{"formula": "LiYAlPN₄", "sg": "I-4, No. 82", "xc": "DFT (r2SCAN)", "volume [Å³/atom]": 11}
{"formula": "Ta₇Nb₂Ga₄C₆", "sg": "P2/m, No. 10", "xc": "DFT-PBEsol", "volume [Å³/atom]": 13}
{"formula": "NaCaZrTaO₆", "sg": "P2₁, No. 4", "xc": "DFT (r2SCAN)", "volume [Å³/atom]": 12}
{"formula": "Cd₅O₂(PO₄)₂", "sg": "P2₁/c, No. 14", "xc": "r2SCAN+rVV10", "volume [Å³/atom]": 12}
{"formula": "KLaCo₃Ge₃", "sg": "P4/nmm, No. 129", "xc": "r2SCAN+rVV10", "volume [Å³/atom]": 19}
{"formula": "TiRe", "sg": "Pm-3m", "xc": "DFT (r2SCAN)", "volume [Å³/atom]": 15, "observed": "volume = 14.95 Å³/atom (diffraction)"}
{"formula": "KNb3Mo2O14", "sg": "R-3m", "xc": "hybrid DFT (HSE06)", "volume [Å³/atom]": 16}
{"formula": "CaBi2Se4", "sg": "R-3m", "xc": "r2SCAN+rVV10", "volume [Å³/atom]": 28}
{"formula": "K2TiAs2", "sg": "Ibam", "xc": "r2SCAN+rVV10", "volume [Å³/atom]": 31}
{"formula": "Rb₂AgFeF₆", "sg": "Fm-3m, No. 225", "xc": "r2SCAN+U", "volume [Å³/atom]": 16}
{"formula": "CaY₆ThC₁₀", "sg": "Pm, No. 6", "xc": "DFT-PBEsol", "volume [Å³/atom]": 16}
{"formula": "Fe₃Ni₄Al₈", "sg": "Pm-3m, No. 221", "xc": "DFT (r2SCAN)", "volume [Å³/atom]": 12}
{"formula": "MgInTe₂", "sg": "R-3m, No. 166", "xc": "r2SCAN+rVV10", "volume [Å³/atom]": 36}
{"formula": "Pt6AlPb", "sg": "I4/mmm", "xc": "DFT (r2SCAN)", "volume [Å³/atom]": 18}
{"formula": "TlSc₃O₅", "sg": "Pnma, No. 62", "xc": "hybrid DFT (HSE06)", "volume [Å³/atom]": 14}
{"formula": "Rb3Cr7O12", "sg": "C2/m", "xc": "DFT (r2SCAN)", "volume [Å³/atom]": 12}
{"formula": "Rh₂In₂Sn", "sg": "P2₁/m, No. 11", "xc": "DFT (r2SCAN)", "volume [Å³/atom]": 19}
{"formula": "C₃Bi₂Se₂", "sg": "C2/m, No. 12", "xc": "DFT (r2SCAN)", "volume [Å³/atom]": 23}
{"formula": "Ce₂ThO₆", "sg": "Immm, No. 71", "xc": "DFT (r2SCAN)", "volume [Å³/atom]": 14}
{"formula": "Lu₄SeSI₄", "sg": "R-3m, No. 166", "xc": "r2SCAN+D4", "volume [Å³/atom]": 29}
{"formula": "TlF", "sg": "P4/nmm", "xc": "r2SCAN+rVV10", "volume [Å³/atom]": 20, "observed": "volume = 21.91 Å³/atom (diffraction)"}
{"formula": "Cs2AgYCl6", "sg": "Fm-3m", "xc": "r2SCAN+rVV10", "volume [Å³/atom]": 30}
{"formula": "mullite-type Bi₂Fe₄O₉", "xc": "DFT (r2SCAN)", "volume [Å³/atom]": 14, "observed": "volume = 13.43 Å³/atom (diffraction)"}
{"formula": "Ag2Hg2PdF18", "sg": "P-3", "xc": "DFT (r2SCAN)", "volume [Å³/atom]": 14}